Computed values

## AlB2-type zirconium diboride, pressurized to 5 GPa
PET-OMAD-S (machine-learned potential) results
elastic stiffness constant C<sub>44</sub>: 238.3 GPa
ν<sub>VRH</sub>: 0.152
longitudinal sound speed in the polycrystalline material: 9.034 km s⁻¹
v<sub>t</sub> (polycrystal): 5.788 km s⁻¹
θ<sub>D</sub> from elastic constants: 882.9 K
measured: ZrB2 (P6/mmm) at ambient pressure: C44 247.5 GPa (single crystal, 300 K), Poisson's ratio 0.11 (polycrystal), Debye temperature 910 K

## NbTaW2 (P4/mmm)
PET-OMat-S (machine-learned potential) results
elastic stiffness constant C<sub>44</sub>: 52.18 GPa
ν<sub>VRH</sub>: 0.379
longitudinal sound speed in the polycrystalline material: 4.477 km s⁻¹
v<sub>t</sub> (polycrystal): 1.975 km s⁻¹
θ<sub>D</sub> from elastic constants: 257.6 K